DFT results

Q: What does DFT (PBEsol) give for Ge2 Hf1 O8 Zr1 (I-4m2) (-3% biaxial strain in the (100) plane)?
A: The cell volume per atom is 11.2 A^3/atom.

As measured, unstrained Mg3BN3 (P63/mmc) has a volume of 12.46 Å³/atom (diffraction).
Q: What does PET-OMat-S (machine-learned potential) give for Mg3BN3 (magnesium boron nitride) (P63/mmc) (+0.8% biaxial strain in the (10-10) plane)?
A: The cell volume per atom is 12.8 A^3/atom.

Q: What does r²SCAN+D3(BJ) give for In6 S2 Se2 Te5 (C2/m)?
A: The cell volume per atom is 28.6 A^3/atom.

In experiments on LuNi4Sn (F-43m), the volume is 14.18 Å³/atom (diffraction).
Task: estimate the r2SCAN meta-GGA result for LuNi4Sn (F-43m).
Answer: cell volume per atom 13.8 A^3/atom